hafnium zirconium titanium nitride Hf2ZrTiN4 [#65], at 4 GPa by PBEsol => density of electronic states g(E) within roughly 0.2 eV on either side of the Fermi level 0.343 states/eV per atom
potassium lanthanum aluminum telluride K2LaAlTe4 [#12] by PBEsol => average distance from the Al site to its 6 nearest neighbors 2.885 Å
Fe2Ni4GeSi [P4/mmm], -1% biaxial strain in the (001) plane by LDA => total magnetic moment per atom 0.63 μB/atom
β-disodium disulfide [#194], +1.5% biaxial strain in the (11-20) plane by PBEsol => effective mass of electrons 0.46 m0
SnBi2Sb2Te7 [#156], +2.4% biaxial strain in the (0001) plane by rev-vdW-DF2 => ε_⊥ (normal to the (0001) plane) -2.668 %
wurtzite GaP [P63mc], +2% biaxial strain in the (10-10) plane by PBEsol => total energy per atom referenced to zero strain 8.601 meV per atom, average in-plane stress (σ_xx + σ_yy)/2 (tensile > 0) 3.505 GPa
SnPbCd2Zn4Te8 [#6], +1.2% biaxial strain in the (010) plane by PBE+D3(BJ) => theoretical band gap 0.92 eV
cobalt nickel silicide CoNi4Si10 [#166] by PBE => cell volume per atom 13.3 Å^3/atom
ReSTe [#187], at 2 GPa by PBE+D3(BJ) => cell volume per atom 19.4 Å^3/atom; vs expt.: ReSTe (F-43m) at ambient pressure: volume 21.11 Å³/atom (296 K, diffraction)
B6AlSb7 [Cm] by PET-OMat-S (machine-learned potential) => formation energy 0.38 eV per atom
titanium(III) fluoride (TiF3), sheet by r2SCAN => EA 4.74 eV
potassium hexabromoselenate(IV) (K2SeBr6) [#225], +0.5% biaxial strain in the (001) plane by PBEsol => effective mass of electrons 0.31 m0